Calculated properties

1. orthorhombic ordered CaMgAu2Al0.5Ga0.5 [C222, orthorhombic]: GGA-PBEsol average volume per atom 20.8 A^3/atom
2. Cd5Cu [P4/mmm]: TM average volume per atom 18.9 A^3/atom
3. hexagonal ordered Cu3In0.5Al0.5 [P-6m2, hexagonal]: r²SCAN average volume per atom 13.0 A^3/atom
4. rhombohedral B7N6P [R3m, rhombohedral]: PET-OMat-S (machine-learned potential) E_f -0.92 eV/atom
5. tetragonal Mn4Al3Si [P4/mmm, tetragonal], +2.25% biaxial strain in the (001) plane: SCAN+rVV10 average DOS within approximately ±0.2 eV of the Fermi level 0.690 states/eV per atom, spin polarization ratio near the Fermi energy -40.32 %, maximum site-projected spin moment 2.972 Bohr magnetons
6. Ag2CdPbTe4 [I-42m]: r²SCAN average DOS within approximately ±0.2 eV of the Fermi level 0.206 states/eV per atom
7. dehydroxylated pyrophyllite (Al2Si4O11) [P-1, triclinic], -1.5% uniaxial strain along [010]: SevenNet-l3i5+D3(BJ) (machine-learned potential) (remark: without LO-TO splitting) highest phonon wavenumber at q = 0 (without LO–TO splitting) 1111 cm^-1
8. ReB2 [R-3m], +1.6% biaxial strain in the (10-10) plane: PET-OMAD-S (machine-learned potential) frequency of the lowest Γ-point optical mode (negative values denote imaginary frequencies) 83.53 cm^-1
9. cubic LiCaIrH6 [F-43m, cubic]: N12 computed minimum direct band gap 3.467 eV
10. monoclinic Ta10AgAu [C2/m, monoclinic]: EAM (force field) aggregate shear-wave velocity VS 1.927 km s⁻¹, Debye temperature from elastic constants 244.9 K
11. cubic Ba2TiFeO6 [Fm-3m, cubic]: LDA magnetic moment per atom 0.36 μB per atom
12. MnP-type PtSi, +1% uniaxial strain along [001]: mBEEF average volume per atom 14.6 A^3/atom [experimental value: unstrained PtSi (Pnma): volume 14.79 Å³/atom (diffraction)]